Within r2SCAN, from the Fermi surface, AgTe3 in Im-3m is found to have a directionally averaged Drude plasma energy of 6.53 eV.

Within optB86b-vdW, Li3BN2 in P42/mnm is found to have a ΔE_f of -0.9 eV atom⁻¹. As measured, it has a formation enthalpy of -534 kJ/mol, or -0.923 eV per atom (give or take 0.029).

Within HSE06, NaSb in P2_1/c is found to have a computed E_g (direct) of 1.08 eV. Experiment gives it a band gap of 0.82 eV.

Within r2SCAN, magnesium boronitride in P6_3/mmc is found to have a r2SCAN electronic dielectric constant of 3.84.